Computed values

With DFT-HSE06, we obtain for AuCrS2 in R-3m (-2% biaxial strain in the (10-10) plane) a computed band gap of 1.74 eV.
With DFT-HSE06, we obtain for Ge2P2Te5 in P-3m1 (at the lattice parameters of Ge2As2Te5) a computed band gap of 0.43 eV.
With rev-vdW-DF2, we obtain for 1T-palladium diselenide (15 GPa) a computed band gap of 0.00 eV. Measurements on PdSe2 (layered pentagonal, Pbca) at ambient pressure find a band gap of 0.5 eV (optical transmission and reflection).
Calculations on Sn3GeSi6 in R3m with SCAN+rVV10 (remark: doubtful: the gap is so narrow that the bands may be crossed or inverted) yield a computed band gap of 0.12 eV.
With PBEsol+D3(BJ), we obtain for Cu2Sn3 in P-3m1 a computed band gap of 0.00 eV.
With DFT-HSE06, we obtain for Cd3BeSeTe3 in Pmm2 a computed band gap of 1.76 eV.
With DFT-PBEsol, we obtain for FrCs3Br4 in Cmmm a computed band gap of 4.17 eV.
Calculations on NbCoNiAl in F-43m ([111] axis strained uniaxially by +1%) with PBEsol+DMFT yield a computed band gap of 0.00 eV.
Calculations on IrSn2 in I4/mcm with AM05 yield a computed band gap of 0.00 eV. Experimentally, IrSn2 (Fm-3m) has a band gap of 0 eV (a metal, no gap).
With DFT-PBEsol, we obtain for ordered Sn0.25Si0.75 in P-3m1 ([0001] axis strained uniaxially by +3%) a computed band gap of 0.00 eV.
Calculations on BaCaAg2As2 in P-3m1 with LDA+SOC yield a computed band gap of 0.00 eV.
Calculations on Ir2Ag in I4/mmm with DFT-HSE06 yield a computed band gap of 0.00 eV.
With DFT-PBEsol, we obtain for Ca2MgPAs in Cmc2_1 (under biaxial strain of +0.8% in the (010) plane) a computed band gap of 1.22 eV.
With DFT-HSE06, we obtain for InCl (indium monochloride) in Cmcm a computed band gap of 1.98 eV.
With DFT-HSE06, we obtain for CsRb2InBr3Cl in Pm (under biaxial strain of +1.6% in the (001) plane) a computed band gap of 4.09 eV.
Calculations on ordered Ba0.5Sr0.5I2 in R-3m with DFT-HSE06 yield a computed band gap of 4.25 eV.
With HSE06+D3(BJ), we obtain for ZrPtSSe3 in P3m1 (remark: doubtful: the gap is so narrow that the bands may be crossed or inverted) a computed band gap of 0.14 eV.
Calculations on rutile-type zirconium oxide with DFT-HSE06 yield a computed band gap of 5.17 eV. In experiments on ZrO2 (phase not stated), the band gap is 5.6 eV (nominal reported gap).
Calculations on Hf3N4 in Fd-3m with B3PW91 yield a computed band gap of 2.27 eV. In experiments on Hf3N4 (cubic Th3P4 type, I-43d), the band gap is 1.8 eV (nearly direct; spectroscopy combined with theory, soft X-ray spectroscopy).
With ωB97X, we obtain for CaAl2Te4 in P4/nbm (+0.5% biaxial strain in the (001) plane) a computed band gap of 6.13 eV.
With DFT-HSE06, we obtain for SrZn2Ga3 in P6/mmm a computed band gap of 0.00 eV.
Calculations on YSc2InN4 in Cmmm (under biaxial strain of -0.5% in the (001) plane) with sX-LDA yield a computed band gap of 1.52 eV.
Calculations on VNiSi in Imma (at the lattice parameters of NbNiSi) with SCAN yield a computed band gap of 0.00 eV.
With BLYP, we obtain for YZrSb2 in C2/m a computed band gap of 0.00 eV.